Calculated properties

formula  space group  system  theory  result  lab value
Cu7Ag2  P-31m, no. 162  -  GGA-PBEsol  formation energy per atom 0.09 eV/atom  -
Nb2PtNiCu2Al2  P-4m2  -  r²SCAN  bulk modulus B 187 GPa  -
ordered Mg0.25Cd0.25Hg0.5S  Pmm2, no. 25  -  r²SCAN  electron effective mass 0.13 m_e  -
Cu2GeAs2  I-42d  -  r²SCAN  calculated band-gap energy 0.00 eV  -
ordered Cd0.2Hg0.8Se0.4Te0.6  C2/m, no. 12  under 1.5 GPa  PET-OMat-S (machine-learned potential)  mean atomic volume 26.5 Å3/atom  -
BaAgZn2  R-3m, no. 166  -  LDA+SOC  mean atomic volume 23.5 Å3/atom  -
NiAs-type MoN  P6_3/mmc, no. 194  shear strain of +5.4% between the [11-20] and [1-100] directions  optB88-vdW  density of states within about 0.2 eV of the Fermi energy 0.511 states/eV per atom; Fermi velocity averaged over the Fermi surface 6.422 10⁵ m/s; E_strain 16.62 meV per atom; shear stress τ 9.782 GPa  -
WInOBr4  C2/m  -  LDA  mean atomic volume 23.1 Å3/atom  -
VCr2CoRh4  I4/mmm  at 6 GPa  PBEsol+DMFT  maximum PM-phase persistent d-shell moment 1.239 μB; largest instantaneous d-shell moment m_inst 2.416 μB; QP mass enhancement 1.913  -
CO2  P4_2/mnm, no. 136  under 4 GPa  HSE06+D3  elastic tensor component C33 39.20 GPa; elastic tensor component C44 16.73 GPa; Poisson's ratio (Hill) 0.360  CO2 (Pa-3) at ambient pressure: Poisson's ratio 0.26 (80 K)
Mo3GaC2  P6_3/mmc, no. 194  -  GGA-PBEsol  bulk modulus B 238 GPa  -
MgTl2P2  P6_3/mmc, no. 194  -  r²SCAN  formation energy per atom -0.10 eV/atom  -